Computed values

PET-MAD-S 1.6 (machine-learned potential) gives rhombohedral GaInZn₃O₆ (R3m) (+3% uniaxial strain along [0001]) a cell volume per atom of 11.9 Å³/atom.
DFT-PBEsol predicts that monoclinic Zn₃CdF₈ (C2/m) has an ε_s of 8.3.
DFT-PBEsol gives Si2GeSn (R3m) (+0.8% uniaxial strain along [1-100]) a strain-induced change in total energy of 0.456 meV atom⁻¹ and an axial stress under uniaxial loading (tensile positive) of 0.851 GPa.
DFT-PBE gives orthorhombic AgNa₄Cl₅ (Immm) (-1.5% uniaxial strain along [010]) (remark: doubtful) an orientationally averaged effective hole mass (harmonic average) of 1.570 mₑ.
PBE+D3(BJ) predicts that trigonal MoNbS₃Se (P3m1) (at 3 GPa) has a cell length a of 3.225 Å, a c of 11.72 Å, a ρ_calc of 5.725 g/cm³, an avg. NN distance r_NN of 2.440 Å, a shortest bond length from Mo to its first coordination sphere of 2.396 Å and a maximum distance from Mo to its first-shell neighbors of 2.521 Å.
MACE-MPA-0 (machine-learned potential) predicts that orthorhombic TaGa (Cmmm) (+3% uniaxial strain along [010], other dimensions held) has a min. optical phonon freq. at Γ (imag. as negative) of 46.94 cm^-1.
DFT-PBE predicts that monoclinic TiWHf₂O₈ (C2/m) has a shortest bond length from Hf to its first coordination sphere of 2.069 Å and a maximum distance from Hf to its first-shell neighbors of 2.110 Å.
AM05 gives tetragonal NbZrHfVO₈ (I4̄) (at 3 GPa) a net spin moment of 0.17 μB/atom.
DFT-PBEsol gives orthorhombic NbScH₂ (Pmmm) (remark: without LO-TO splitting) a maximum zone-center phonon frequency (no LO-TO splitting) of 1452 cm^-1.
PET-MAD-S 1.6 (machine-learned potential) predicts that rhombohedral NbBiLi₂O₆ (R3̄) (+1% biaxial strain in the (0001) plane, other dimensions held) has a strain-induced change in total energy of 1.998 meV atom⁻¹ and an average in-plane normal stress (+ tensile, − compressive) of 2.823 GPa.
DFT-PBE predicts that rhombohedral NiVSi₄ (R3̄m) (remark: doubtful: it includes the strain energy of another functional's geometry) has a heat of formation of -0.22 eV/atom.
TPSS gives trigonal WTiCN (P3) (at 5 GPa) an average DOS within approximately ±0.4 eV of the Fermi level of 0.347 states/eV per atom.
r2SCAN+D3(BJ) gives monoclinic ReMo₃S₄Te₄ (Pm) (at 1 GPa) a cell volume per atom of 20.9 Å³/atom.
DFT-PBE gives monoclinic Ge₂HfN₄ (Cc) (remark: doubtful: it includes the strain energy of another functional's geometry) a heat of formation of -0.48 eV/atom.
DFT-PBEsol gives anhydrite (CaSO₄) (+0.5% biaxial strain in the (100) plane) an electron band mass of 0.52 mₑ.
DFT-PBE predicts that rhombohedral TaHfC₂ (R3m) (on the lattice of TiTaC2) has an average DOS within approximately ±0.2 eV of the Fermi level of 0.328 states/eV per atom and a mean magnitude of the group velocity on the Fermi surface of 5.396 10⁵ m/s.
When unstrained PtMn3 (Pm-3m) is measured, the volume is 14.08 Å³/atom (diffraction). DFT-PBEsol gives tetragonal PtMn₃ (P4̄m2) (-0.75% biaxial strain in the (001) plane) a cell volume per atom of 12.5 Å³/atom.
PBE+D3(BJ) predicts that orthorhombic MoW₃Se₈ (Pmm2) (+1.2% uniaxial strain along [010]) has a calculated direct gap E_g,dir of 1.071 eV.
DFT-PBEsol gives hexagonal LiRbSe₂ (P6₃/mmc) a calculated band-gap energy of 0.88 eV.
HSE03 gives tetragonal Ti₂Pb₃O₇ (I4/mmm) (on the lattice of Pb3Zr2O7) a calculated direct gap E_g,dir of 3.029 eV.
r2SCAN+D3(BJ) predicts that Bi3SbTe6 (R3m) (-1% biaxial strain in the (0001) plane) has a strain-induced change in total energy of 1.546 meV atom⁻¹ and an average in-plane normal stress (+ tensile, − compressive) of -0.715 GPa.
PET-OMat-S (machine-learned potential) gives hexagonal WTiNb₂Ta₂N₆ (P6̄) a bulk modulus B of 281 GPa.
As measured, MgBr2 (P-3m1) has a band gap of 8.2 eV. HSE06@PBE gives hexagonal MgBr₂ (P6₃/mmc) a calculated band-gap energy of 3.47 eV.
Experimentally, unstrained Ti (P63/mmc) has a volume of 17.66 Å³/atom (diffraction). DFT (LDA) predicts that α-Ti (P6₃/mmc) (-2.4% biaxial strain in the (0001) plane) has a cell volume per atom of 15.7 Å³/atom.